GGA-PBEsol gives BaMg2Cu2 (No. 139) a cell volume per atom of 22.7 A^3/atom. HISS gives Ca2RhPdGa (No. 44) a cell volume per atom of 21.3 A^3/atom. GGA-PBEsol predicts that Y2ZnC (No. 194) has a cell volume per atom of 20.2 A^3/atom. Measurements on unstrained BaZrF6 (Cmme) find a volume of 15.02 Å³/atom (293 K, diffraction). mBEEF predicts that BaZrF6 (Cmme) (+1.5% biaxial strain in the (001) plane) has a cell volume per atom of 15.5 A^3/atom. SevenNet-0 (machine-learned potential) gives CaInGa2 (Cmcm) a cell volume per atom of 23.0 A^3/atom. rigid-ion Morse (force field) gives Mg4SiGeO8 (No. 156) a cell volume per atom of 11.1 A^3/atom. r2SCAN+SOC predicts that Sc3Zn4Si2 (No. 189) has a cell volume per atom of 16.4 A^3/atom. As measured, unstrained WSe2 (P63/mmc) has a volume of 20.26 Å³/atom (diffraction). rev-vdW-DF2 gives 2H-WSe2 (P63/mmc) (-1% uniaxial strain along [11-20]) a cell volume per atom of 20.4 A^3/atom. GGA-PBEsol gives BeMgSn2As4 (No. 82) a cell volume per atom of 24.5 A^3/atom. HSEsol predicts that LiCuGa2Se2S2 (No. 5) has a cell volume per atom of 20.3 A^3/atom. HSE gives MnGaSi (No. 139) ((001) plane strained biaxially by +1%) a cell volume per atom of 13.3 A^3/atom. LAK predicts that Ga2Al2N3P (P3m1) (+1.6% biaxial strain in the (0001) plane) has a cell volume per atom of 13.4 A^3/atom. OFR2 predicts that MnNi5 (No. 187) (remark: doubtful) has a cell volume per atom of 10.5 A^3/atom. optB88-vdW gives ordered Hg0.5Zn0.5S (No. 33) a cell volume per atom of 23.5 A^3/atom. GGA-PBEsol gives ordered Hg0.25Mg0.75Te (No. 38) (uniaxially strained by -2% along [001]) a cell volume per atom of 33.5 A^3/atom. HSE predicts that SrAg2Au (No. 160) has a cell volume per atom of 25.3 A^3/atom.